We ran r2SCAN on hexagonal Mg1 Pb1 Y1 (P6_3/mmc, hexagonal) and found that its atomic volume is 26 Å3/atom.
When cubic Ge1 Ir1 Ta1 (F-43m, cubic) is calculated with PBE, the atomic volume is 18 Å3/atom.
When monoclinic Cl6 Cs1 Hg2 Sc1 (C2/m, monoclinic) is calculated with r2SCAN+rVV10, the atomic volume is 27 Å3/atom.
When 3R-TaS2 (R3m) is calculated with optB86b-vdW, the atomic volume is 19 Å3/atom. In experiments on TaS2 (Fmm2), the volume is 35.06 Å³/atom (diffraction).
When orthorhombic F2 K2 O2 Ti1 (Imm2, orthorhombic) is calculated with r2SCAN+rVV10, the atomic volume is 14 Å3/atom.
When tetragonal Ag1 Pd5 Se1 (P4/mmm, tetragonal) is calculated with r2SCAN, the atomic volume is 16 Å3/atom.
We ran PBEsol on monoclinic Ba1 La1 O9 Rb1 Ti3 (Cm, monoclinic) and found that its atomic volume is 12 Å3/atom.
When orthorhombic Al1 B1 Ba1 S4 (I222, orthorhombic) is calculated with r2SCAN, the atomic volume is 24 Å3/atom.
When CdHSI (Pmn21) is calculated with vdW-DF3-opt2, the atomic volume is 23 Å3/atom.
When CsHg2I5 (I4/mcm) is calculated with r2SCAN+rVV10, the atomic volume is 45 Å3/atom.
We ran optB86b-vdW on hexagonal Ba1 P1 Pd1 (P-6m2, hexagonal) and found that its atomic volume is 24 Å3/atom.
We ran r2SCAN+rVV10 on orthorhombic Ca1 In1 N1 Sr1 (Pmmn, orthorhombic) and found that its atomic volume is 24 Å3/atom.
We ran r2SCAN on tetragonal Li2 N2 Si1 (I-42d, tetragonal) and found that its atomic volume is 9 Å3/atom.
We ran r2SCAN+rVV10 on NaI (Fm-3m) and found that its atomic volume is 33 Å3/atom. In experiments on it, the volume is 33.90 Å³/atom (diffraction).
When rhombohedral Cl6 Cu1 Nb1 (R3, rhombohedral) is calculated with r2SCAN+D4, the atomic volume is 25 Å3/atom.
We ran r2SCAN on Ho2AlSi2 (Immm) and found that its atomic volume is 20 Å3/atom. Experimentally, it has a volume of 19.78 Å³/atom (diffraction).
We ran r2SCAN on cubic Li1 Mg1 Pd1 Si1 (F-43m, cubic) and found that its atomic volume is 14 Å3/atom.
When wolframite-type MgMoO4 (P2/c) is calculated with r2SCAN+rVV10, the atomic volume is 11 Å3/atom. Experiment gives MgMoO4 (C2/m) a volume of 13.23 Å³/atom (293 K, diffraction).
When rhombohedral Li3 Pd2 Si2 Zn1 (R3m, rhombohedral) is calculated with r2SCAN, the atomic volume is 13 Å3/atom.
When tetragonal As1 Hf1 Li1 Si1 (P4/nmm, tetragonal) is calculated with r2SCAN, the atomic volume is 16 Å3/atom.
We ran r2SCAN+rVV10 on monoclinic Bi2 S5 Zr1 (C2/m, monoclinic) and found that its atomic volume is 27 Å3/atom.
When tetragonal Bi5 Hg2 Li3 Na2 (I4mm, tetragonal) is calculated with r2SCAN+rVV10, the atomic volume is 25 Å3/atom.
We ran PBEsol on BaRuB (P4/nmm) and found that its atomic volume is 25 Å3/atom.
When monoclinic Ac2 Ba5 Nb16 O40 (P2/m, monoclinic) is calculated with r2SCAN, the atomic volume is 14 Å3/atom.
When monoclinic P2 Sb1 Se6 Tl1 (P2_1, monoclinic) is calculated with r2SCAN+rVV10, the atomic volume is 27 Å3/atom.
When rhombohedral F6 Na2 Pb1 Sn1 (R3, rhombohedral) is calculated with PBEsol, the atomic volume is 16 Å3/atom.
When (CF4)(ClF3) (Cm) is calculated with rev-vdW-DF2, the atomic volume is 15 Å3/atom.
When cubic Bi1 Pd1 (P2_13, cubic) is calculated with r2SCAN, the atomic volume is 22 Å3/atom. In experiments on Bi1 Pd1 (P63/mmc), the volume is 22.04 Å³/atom (diffraction).
When monoclinic Bi2 Cl3 O3 Y1 (P2_1/m, monoclinic) is calculated with r2SCAN+D4, the atomic volume is 18 Å3/atom.
We ran r2SCAN on rhombohedral Bi2 Pb1 S4 (R-3m, rhombohedral) and found that its atomic volume is 27 Å3/atom. In the lab, Bi2 Pb1 S4 (Pnma) shows a volume of 25.19 Å³/atom (diffraction).
When Cs3PtC2 (P-31m) is calculated with PBEsol, the atomic volume is 36 Å3/atom.
When rhombohedral P2 Sn2 Sr1 (R-3m, rhombohedral) is calculated with HSE06, the atomic volume is 26 Å3/atom.